First-principles data

L11 PtCu [R-3m], +3% biaxial strain in the (0001) plane by PBEsol → resistivity ρ at 300 K 4.0 micro-ohm cm
hcp Zn, under an applied pressure of 15 GPa by r²SCAN → resistivity ρ at 300 K 3.4 micro-ohm cm; vs measured: Zn (P63/mmc) at ambient pressure: resistivity = 6 μΩ cm (approximate value)
Ti2NbCN2 [P3m1] by PBEsol → resistivity ρ at 300 K 23.5 micro-ohm cm
intermetallic BaAu2 [P6/mmm], (10-10)-plane biaxial strain: -1% by PBEsol → resistivity ρ at 300 K 19.0 micro-ohm cm
rock-salt ScS [Fm-3m], +0.8% uniaxial strain along [001] by PBEsol → resistivity ρ at 300 K 29.4 micro-ohm cm; vs measured: unstrained ScS (Fm-3m): resistivity = 20 μΩ cm (300 K)
tantalum silicide Ta2Si [I4/mcm], under an applied pressure of 16 GPa by PBEsol → resistivity ρ at 300 K 31.8 micro-ohm cm; vs measured: Ta2Si (C16, I4/mcm) at ambient pressure: resistivity = 124 μΩ cm
B2 AgSc by r²SCAN → resistivity ρ at 300 K 19.0 micro-ohm cm
rock-salt YS by PBEsol (remark: doubtful) → resistivity ρ at 300 K 19.6 micro-ohm cm
rock-salt ScSb [Fm-3m], +0.5% biaxial strain in the (110) plane by PBEsol → resistivity ρ at 300 K 15.6 micro-ohm cm
hexagonal close-packed Re, (0001)-plane biaxial strain: +1.2% by r²SCAN → resistivity ρ at 300 K 20.2 micro-ohm cm; vs measured: unstrained Re (hcp, P63/mmc): resistivity = 18.9 μΩ cm (295 K)
Nb2MoCN2 [P-6m2] by PBEsol → resistivity ρ at 300 K 31.1 micro-ohm cm
hcp Cd [P63/mmc] by PBEsol → resistivity ρ at 300 K 7.8 micro-ohm cm; vs measured: resistivity = 7.6 μΩ cm (293 K)